DFT results

According to WC, B1 strontium sulfide (under uniaxial strain of +3% in the [001] direction, other dimensions fixed) has a calculated band gap of 2.46 eV. As measured, unstrained SrS (Fm-3m) has a band gap of 4.32 eV (an indirect gap, at an unstated temperature).